Calculated properties

[PBE] Al3N2As [No. 156]: atomic volume = 14 Å³/atom
[PBEsol] coloradoite (HgTe): atomic volume = 35 Å³/atom [measured: volume 33.70 Å³/atom (diffraction)]
[r²SCAN+D3(BJ)] CuAlO2 [No. 107], P = 8 GPa: calculated bandgap energy = 0.0 eV
[PET-OMat-S (machine-learned potential)] FeMoPBi [No. 6] (remark: without LO-TO splitting): highest-frequency Γ mode without LO–TO splitting = 377 cm-1
[PET-OMat-S (machine-learned potential)] cubic spinel CuRh2O4, +1.5% [110] uniaxial strain: atomic volume = 11 Å³/atom [measured: unstrained CuRh2O4 (I41/amd): volume 10.76 Å³/atom (295 K, diffraction)]
[PBE] MgSnO3 [No. 160]: density ρ = 4.569 g/cm³, nearest-neighbor distance averaged over all atoms = 2.011 Å, a = 5.714 Å, lattice parameter c = 7.365 Å, ⟨d⟩ from the Sn site to its 3 NNs = 2.010 Å
[r²SCAN+rVV10] Pb4Al2TaNbO12 [I4/mmm]: stiffness matrix element C13 = 124.8 GPa, stiffness matrix element C33 = 310.1 GPa, stiffness matrix element C44 = 117.8 GPa
[PBEsol] InGaAl2P4 [No. 6], -1.5% [010] uniaxial strain: atomic volume = 21 Å³/atom
[PET-MAD-S 1.6 (machine-learned potential)] KLaZr2O6 [No. 121], (001) plane strained biaxially by +0.8%: elastic strain energy = 1.540 meV per atom, mean in-plane stress σ∥ (positive = tensile) = 2.206 GPa
[PBEsol] aragonite-type SrCO3: effective mass of electrons = 1.01 m₀
[PBE+D3(BJ)] Mo3WS8 [Imm2], -0.75% uniaxial strain along [001]: directionally averaged hole effective mass (harmonic mean) = 0.710 m₀, elastic strain energy = 0.763 meV per atom, σ_uniaxial (tensile > 0) = -1.709 GPa
[B3LYP] CaF2 [No. 225], P = 2.5 GPa: calculated bandgap energy = 10.0 eV [measured: CaF2 (Fm-3m) at ambient pressure: band gap 11.8 eV (indirect)]
[GW (G0W0@PBE)] rock salt PbTe [No. 225], +1.5% [001] uniaxial strain: calculated direct band gap = 1.163 eV [measured: unstrained PbTe (rocksalt, Fm-3m): smallest direct gap 0.32 eV (300 K, direct)]
[PBE] SnSiO4 [C2], -3% biaxial strain in the (100) plane: longest Si–neighbour distance in the first coordination sphere = 1.642 Å, lattice strain perpendicular to the (100) planes = 0.930 %
[PBE] Ba2SnTiO6 [P4/mmm], -0.5% uniaxial strain along [100]: elastic strain energy = 0.231 meV per atom, σ_uniaxial (tensile > 0) = -1.057 GPa
[PBE] Li2MnF6 [P-31c], +4.5% uniaxial strain along [0001], other dimensions held: nearest-neighbor distance averaged over all atoms = 1.899 Å, smallest first-neighbour distance of manganese = 1.838 Å, longest Mn–neighbour distance in the first coordination sphere = 1.838 Å
[PET-OMAD-S (machine-learned potential)] LaPtZnGa [No. 160]: atomic volume = 21 Å³/atom
[PBE] BaAl2ZrO6 [No. 123]: effective mass of electrons = 0.61 m₀
[PBE] IrCu3Al8 [C222], +3% biaxial strain in the (010) plane, other dimensions held (remark: doubtful): elastic strain energy = 20.12 meV per atom
[LDA] ordered Ga0.5Al0.5Sb [No. 8], +1.6% axial strain along [001] at fixed cross-section: nearest-neighbor distance averaged over all atoms = 2.643 Å, smallest first-neighbour distance of gallium = 2.629 Å, longest Ga–neighbour distance in the first coordination sphere = 2.654 Å
[PBEsol] LaFe4P12 [Im-3], +0.75% biaxial strain in the (001) plane: elastic strain energy = 1.922 meV per atom, mean in-plane stress σ∥ (positive = tensile) = 2.957 GPa
[HSE06+D3(BJ)] BaHfS3 [P63/mmc]: calculated direct band gap = 0.933 eV
[PBEsol] AlAsO4 [P3121], on the lattice of AlPO4: effective mass of electrons = 0.49 m₀
[LDA] RuSi2 [No. 225] (remark: without LO-TO splitting): highest-frequency Γ mode without LO–TO splitting = 279 cm-1